Simulation summary

Task: estimate the r²SCAN result for Ba<sub>3</sub>In<sub>2</sub> [P4<sub>3</sub>2<sub>1</sub>2].
Answer: atomic volume 42 Å³ per atom

Task: estimate the r²SCAN result for La2AgAu3Si4 [P-4m2].
Answer: atomic volume 20 Å³ per atom

Q: What does r²SCAN give for Na<sub>4</sub>TlRh<sub>3</sub>O<sub>8</sub> [R-3m]?
A: The atomic volume is 11 Å³ per atom.

Q: What does r2SCAN+rVV10 give for Rb<sub>6</sub>NbI<sub>12</sub> [R-3]?
A: The atomic volume is 54 Å³ per atom.

Q: What does r²SCAN give for CeNi<sub>4</sub>PdH<sub>7</sub> [F-43m]?
A: The atomic volume is 8 Å³ per atom.

Task: estimate the r²SCAN result for BaReH9 [Cmcm].
Answer: atomic volume 10 Å³ per atom

Q: What does r²SCAN give for TaRhPtCu [I-4m2]?
A: The atomic volume is 14 Å³ per atom.

Task: estimate the r2SCAN+U result for Ba<sub>3</sub>U<sub>2</sub>NpO<sub>9</sub> [C2/m].
Answer: atomic volume 17 Å³ per atom

Task: estimate the r2SCAN+rVV10 result for AgMn<sub>2</sub>GeTe<sub>4</sub> [I-42m].
Answer: atomic volume 31 Å³ per atom

Task: estimate the r2SCAN+U+rVV10 result for K3Cu2Cl6 [Immm].
Answer: atomic volume 25 Å³ per atom

Task: estimate the r2SCAN+rVV10 result for C<sub>13</sub>H<sub>9</sub>I<sub>4</sub>N [P-1].
Answer: atomic volume 15 Å³ per atom

Task: estimate the r²SCAN result for LaCu<sub>2</sub>Sn<sub>2</sub> [C2/m].
Answer: atomic volume 22 Å³ per atom
Experiment gives LaCu2Sn2 (P4/nmm) a volume of 20.94 Å³/atom (diffraction).

Task: estimate the r²SCAN result for Rb<sub>2</sub>LiZnF<sub>6</sub> [R-3m].
Answer: atomic volume 14 Å³ per atom

Q: What does r²SCAN give for Ti<sub>6</sub>AuBi<sub>2</sub> [P-62m]?
A: The atomic volume is 19 Å³ per atom.

Q: What does r²SCAN give for Ti4RhIn3 [P4/mmm]?
A: The atomic volume is 18 Å³ per atom.

Q: What does r2SCAN+rVV10 give for Pr3OsI3 [P2_1/m, No. 11]?
A: The atomic volume is 36 Å³ per atom.

Q: What does r2SCAN+rVV10 give for Ba3AsBr2 [Immm, No. 71]?
A: The atomic volume is 36 Å³ per atom.

Task: estimate the r²SCAN result for Y<sub>3</sub>Rh<sub>8</sub>Pd [R3m].
Answer: atomic volume 17 Å³ per atom

Q: What does r²SCAN give for SrCuInS<sub>3</sub> [Cmcm]?
A: The atomic volume is 21 Å³ per atom.

Q: What does r²SCAN give for BaCaPd2 [Amm2]?
A: The atomic volume is 27 Å³ per atom.

Q: What does r²SCAN give for Na<sub>3</sub>Cr<sub>2</sub>P<sub>3</sub>S<sub>12</sub> [P2<sub>1</sub>/c]?
A: The atomic volume is 24 Å³ per atom.
In experiments on Na3Cr2P3S12 (P21/c), the volume is 23.59 Å³/atom (diffraction).

Q: What does r²SCAN give for ZrNiAu [I4mm]?
A: The atomic volume is 17 Å³ per atom.

Task: estimate the r²SCAN result for Lu<sub>2</sub>OsAg [Fm-3m].
Answer: atomic volume 20 Å³ per atom

Task: estimate the r²SCAN result for Y<sub>2</sub>NiSn [P2<sub>1</sub>/m].
Answer: atomic volume 24 Å³ per atom

Q: What does r2SCAN+rVV10 give for RbGdAgTe<sub>3</sub> [Cmcm]?
A: The atomic volume is 34 Å³ per atom.

Q: What does r2SCAN+U give for Sr2MnScO6 [Fm-3m]?
A: The atomic volume is 12 Å³ per atom.

Task: estimate the r2SCAN+rVV10 result for NaGaP<sub>2</sub>Se<sub>6</sub> [P-31c].
Answer: atomic volume 24 Å³ per atom

Q: What does r2SCAN+rVV10 give for Cs<sub>3</sub>RbCu<sub>2</sub>As<sub>2</sub> [Pm]?
A: The atomic volume is 33 Å³ per atom.

Q: What does r²SCAN give for CoNiCu<sub>2</sub> [R3m]?
A: The atomic volume is 11 Å³ per atom.

Q: What does r2SCAN+rVV10 give for K<sub>2</sub>LiInP<sub>2</sub> [Ibam]?
A: The atomic volume is 25 Å³ per atom.

Task: estimate the r²SCAN result for LaAu4GaAl8 [I4/mmm].
Answer: atomic volume 19 Å³ per atom

Task: estimate the r²SCAN result for bismuth titanate [C2/m].
Answer: atomic volume 13 Å³ per atom
In experiments on Bi4Ti3O12 (Fmmm), the volume is 12.97 Å³/atom (diffraction).